Computed values

F6 Sc1 Tl1 in R-3, at 20 GPa
functional: HISS
computed VBM–CBM gap: 7.47 eV

Cu5 Mg1 in Cmmm
functional: HSE06
cell volume per atom: 13.0 A^3/atom

N2 Nb1 Ta1 in Pmc21
functional: PBEsol
remark: doubtful
intrinsic resistivity at 300 K: 130.5 uOhm cm

LiFeZr2O6 in R3
functional: Hartree-Fock
net magnetic moment μ: 0.50 μ_B/atom

In1 Sc1 Y1 in P4/nmm
functional: PET-OMAD-S (machine-learned potential)
isotropic shear modulus μ (Hill approximation): 24.20 GPa
Young's modulus (Voigt–Reuss–Hill average): 63.65 GPa
C11: 76.30 GPa
C12: 41.90 GPa
C13: 47.58 GPa
C33: 94.20 GPa

As1 Ba1 O3 in Fm-3m
functional: r2SCAN
electron effective mass: 0.25 mₑ

Al2 O5 Sr2 in C2/m
functional: PBEsol
electron effective mass: 0.37 mₑ

Rb2K2Sr3CaSb4 in Fmm2
functional: r2SCAN
mean separation ⟨d⟩ between strontium and its 4 closest neighbors: 3.304 Å

Ge1 O4 Si1 in Cm
functional: HISS
largest normal-mode wavenumber at the simulation cell's Brillouin-zone center: 1151 1/cm
enthalpy of mixing ΔH_mix from the I-4 end members SiO2 and GeO2: 7.784 meV per atom

Ag1 Ba1 Bi1 Sr1 in F-43m, at 6 GPa
functional: PBEsol+D3
cell volume per atom: 28.8 A^3/atom

Ni1 P1 Si1 in F-43m
functional: PBEsol+DMFT
computed VBM–CBM gap: 0.00 eV

Ag2 As1 O8 P1 Sr2 in Amm2
functional: r2SCAN
formation energy per atom: -2.09 eV/atom

Cd1 Cu2 Se3 Sn1 Te1 in Cm, -1.5% biaxial strain in the (010) plane
functional: r2SCAN
cell volume per atom: 25.5 A^3/atom

Ge2 Zr1 in Fddd, on the lattice of TaGe2
functional: AM05
electronic DOS in a window of about ±0.2 eV centered on the Fermi energy: 0.302 states/eV per atom

Al2 As4 In3 Sb1 in Imm2
functional: r2SCAN
formation energy per atom: -0.41 eV/atom

tetradymite-type Sb2SeTe2 in R-3m
functional: HSE06
computed smallest direct gap: 0.198 eV
observed: band gap 0.34 eV (296 K, optical transmission)

Bi1 Ga3 P2 in P3m1
functional: PET-OMAD-S (machine-learned potential)
cell volume per atom: 23.4 A^3/atom

Nb1 Rh1 in P2/m
functional: r2SCAN
cell volume per atom: 15.7 A^3/atom
observed: Nb1 Rh1 (P4/mmm): volume 15.38 Å³/atom (diffraction)

Al1 As4 Ga5 N2 in P3m1
functional: PBEsol
cell volume per atom: 18.6 A^3/atom

Y2CN2O2 in P63/mmc, +2.25% uniaxial strain along [0001], other dimensions held
functional: r2SCAN
lowest optical phonon frequency at Γ (imaginary shown as negative): 32.36 1/cm
direction-averaged optical dielectric constant: 3.782
long-wavelength index of refraction (isotropic average): 1.945
double refraction (n_e − n_o): 0.280

Cu1 Rh2 W1 in Pmmm
functional: r2SCAN
intrinsic resistivity at 300 K: 11.9 uOhm cm

MgCrCl6 in R-3
functional: r2SCAN
lowest optical phonon frequency at Γ (imaginary shown as negative): 107.8 1/cm

cristobalite-type PNO in I212121, +1.6% uniaxial strain along [100], other dimensions held
functional: r2SCAN+D4
lowest optical phonon frequency at Γ (imaginary shown as negative): 228.3 1/cm
direction-averaged optical dielectric constant: 3.047
long-wavelength index of refraction (isotropic average): 1.746

H1 O1 Se1 Y1 in P21/m
functional: DD-r2SCANH
computed VBM–CBM gap: 3.78 eV